Simulation summary

Q: What does r2SCAN give for the neutral Rh vacancy (site 3 of 3) in RuRh2Ga3 (space group No. 164) (36-atom supercell)?
A: The average outward movement of the atoms coordinating the defect site is -0.079 Å and the largest displacement of a host atom is 0.088 Å.

Q: What does PBEsol give for Ta2MoN3 (space group No. 26) (remark: without LO-TO splitting)?
A: The top zone-centre optical mode is 706 cm-1.

Q: What does r2SCAN give for the (001) surface of Ag2ZnF5 (space group Cmcm) (15.9 Å film)?
A: The computed Eg is 0.00 eV.

Q: What does HISS give for Ir substituting for Fe (site 1 of 2) in Fe3O4 (space group Cmcm) (1 in 18) (remark: not the ground state; doubtful: the cells may differ in a second way, such as a distortion that only some of them made, so their differences needn't come from the stated change)?
A: The net spin magnetization integrated over the cell is 77 μB and the max. atomic spin moment ms is 4.212 μB.

Q: What does r2SCAN give for Ti on the Zr site in Zr2ZnGa3 (space group No. 166) (substituted fraction x = 1/8)?
A: The unit-cell parameter a is 5.239 Å, the unit-cell parameter c is 12.58 Å, the mean dopant-site bond length (CN = 16) is 3.069 Å and the volumetric strain based on volume per atom is -1.204 %.

Q: What does PBEsol give for neutral antisite Pt on the Rh sublattice in Rh2Pt3 (space group No. 139) (45-atom supercell)?
A: The mean density of states in a window of roughly ±0.4 eV centred on EF is 1.558 states/eV per atom.

Task: estimate the HSEsol result for the (11-20) surface of Mg2HgZnTe4 (space group P3m1) (11.2 Å film).
Answer: computed Eg 2.12 eV

Q: What does r2SCAN+SOC give for the (10-10) facet of MoPt5 (space group No. 189) (d_slab = 8.3 Å) (remark: doubtful: it includes the strain energy of another functional's geometry)?
A: The surface energy per unit area is 2.10 J/m^2.

Task: estimate the vdW-DF-C09 result for the (001) facet of Fe4Pt3Pd2 (space group No. 12) (d_slab = 7.7 Å).
Answer: mean density of states in a window of roughly ±0.2 eV centred on EF 0.825 states/eV per atom, electron spin polarization in an energy window around EF -61.36 % and max. atomic spin moment ms 3.219 μB

Task: estimate the r2SCAN+D3(BJ) result for a sheet of Zr2Se3Te (space group Cc) (2 layers).
Answer: electron affinity χ 5.13 eV

Task: estimate the rev-vdW-DF2 result for C substituting for B in Mo5B2P (space group Fmmm) (1 in 8) (remark: doubtful: it includes the strain energy of another functional's geometry).
Answer: ΔE_sub 1.61 eV

Task: estimate the vdW-DF result for the (11-20) surface of Ba2MgSn6 (space group P-3m1) (6.9 Å film).
Answer: computed Eg 0.00 eV

Q: What does LDA give for the (11-20) facet of Mg2Cd3S4Se (space group No. 160) (d_slab = 6.2 Å)?
A: The ionization potential (IP) is 5.89 eV.

Q: What does PBEsol give for a neutral Mo vacancy in Ti4MoNi (space group P4/mmm) (24-atom cell)?
A: The mean density of states in a window of roughly ±0.4 eV centred on EF is 1.261 states/eV per atom.

Task: estimate the PBEsol result for PbGe3O8 (space group No. 3).
Answer: formation energy -1.50 eV atom⁻¹

Q: What does HSE06+D3(BJ) give for Nb2CSe2 (space group No. 166)?
A: The mean density of states in a window of roughly ±0.2 eV centred on EF is 0.180 states/eV per atom.

Q: What does r2SCAN+SOC give for Ta on the Cu site in beta-PdCu (substituted fraction x = 1/16) (remark: doubtful: it includes the strain energy of another functional's geometry)?
A: The ΔE_sub is -1.94 eV.

Q: What does PBEsol give for neutral Cu in an interstitial position in La3MoO6 (space group No. 148) (40-atom supercell) (remark: not the ground state; doubtful: two programs disagree under PBEsol)?
A: The net spin magnetization integrated over the cell is 9 μB.

Task: estimate the PBEsol result for Zr substituting for Hf in VHf2TaC4 (space group R-3m) (1 in 8).
Answer: ΔE_sub 0.15 eV

Task: estimate the BEEF-vdW result for the (100) facet of SrMgAgSn2 (space group No. 119) (d_slab = 6.9 Å).
Answer: mean density of states in a window of roughly ±0.2 eV centred on EF 0.456 states/eV per atom

Task: estimate the MACE-MPA-0 (machine-learned potential) result for a neutral O vacancy (site 3 of 3) in K2SrTa2O7 (space group I4/mmm) (24-atom cell, from the pure elements).
Answer: ΔEf 6.13 eV

Task: estimate the HSE06 result for neutral antisite Zn on the Pt sublattice (3-fold site) in Sr3Pt4Zn4 (space group No. 71) (33-atom simulation cell, with respect to the elemental phases) (remark: doubtful: it includes the strain energy of another functional's geometry).
Answer: ΔEf 1.12 eV

Task: estimate the HSE06 result for wurtzite BeO (space group No. 186).
Answer: computed widest DOS gap near the Fermi level EF 9.626 eV and computed occupied-unoccupied gap 9.626 eV
Experimentally, it has a band gap of 10.6 eV (wurtzite).

Task: estimate the rVV10 result for a nanosheet of Tl2HfSe3 (space group No. 11) (2L).
Answer: ionization potential (IP) 3.96 eV